First-principles data

r2SCAN+SOC predicts that MgLa<sub>4</sub>Cu (P4/mmm) (remark: doubtful: it includes the strain energy of another functional's geometry) has a formation energy of -0.05 eV per atom. DFT (PBEsol) gives the (100) facet of YCoGe<sub>2</sub> (Cmcm) (thickness t = 4.1 Å) a surface energy of 1.33 J/m². HSE12 gives a sheet of Nb3WSe8 a density of states within about 0.4 eV of the Fermi level of 0.286 states/eV per atom. r2SCAN+D3(BJ) predicts that Bi<sub>Te</sub> (site 1 of 5) in Hf<sub>3</sub>ZrSe<sub>3</sub>Te<sub>5</sub> (P3m1) (1 out of 20) has a substitution energy of 1.73 eV. r2SCAN+D3(BJ)-ATM predicts that Si<sub>Sb</sub> in Ga<sub>5</sub>AlP<sub>4</sub>Sb<sub>2</sub> (Pmm2) (1 out of 8) has a substitution energy of 0.70 eV. DFT (r2SCAN) gives Zn<sub>3</sub>S<sub>2</sub>Se (Cmc2<sub>1</sub>) a formation energy of -0.94 eV per atom. DFT (r2SCAN) gives Pd4Cu3Al2 (P-3m1) a density of states within about 0.2 eV of the Fermi level of 0.198 states/eV per atom. hybrid DFT (HSE06) predicts that Mo<sub>Mg</sub> (site 2 of 2) in clinoenstatite-type magnesium metagermanate (25% Mo doping) (remark: doubtful: the moment doesn't fit the electron count, so bands are partly filled on this k-mesh) has a calculated widest gap near the Fermi level of 1.681 eV, a calculated gap between filled and empty levels of 0.000 eV, a net spin moment of the cell of 3.167 μB and a largest spin moment on one atom of 1.993 μB. Measurements on undoped MgGeO3 (Pbca) find an optical gap of 5.68 eV (polycrystal, 295 K, diffuse reflectance).